Simulation summary

crystal	symmetry	functional	calculated band gap [eV]	experimental value
scheelite NbLuO4	-	HISS	6.30	-
6H-SiC	-	HSE06 hybrid DFT	2.92	band gap = 3.0 eV (6H, UV-Vis-NIR transmission)
ZrHfSi	P4/nmm	r2SCAN+rVV10	0.00	-
Mg2Ge3O8	C2/m	DD-RSH-CAM	7.37	-